First-principles data

Calculations on low-temperature monoclinic CsH₂PO₄ with GGA-PBE yield a cell length a of 4.953 Å, a lattice parameter b of 6.474 Å, a c lattice constant of 8.031 Å, a density ρ of 3.078 g/cm³, an average distance from each atom to its closest neighbor of 1.476 Å and a conventional unit cell angle β of 105.6 deg. As measured, CsH2PO4 (P21) has a = 7.899, b = 6.294, c = 4.898 Å (100 K, on the paper's own axes). As measured, CsH2PO4 (monoclinic, P21/m) has a density of 3.2 g/cm³.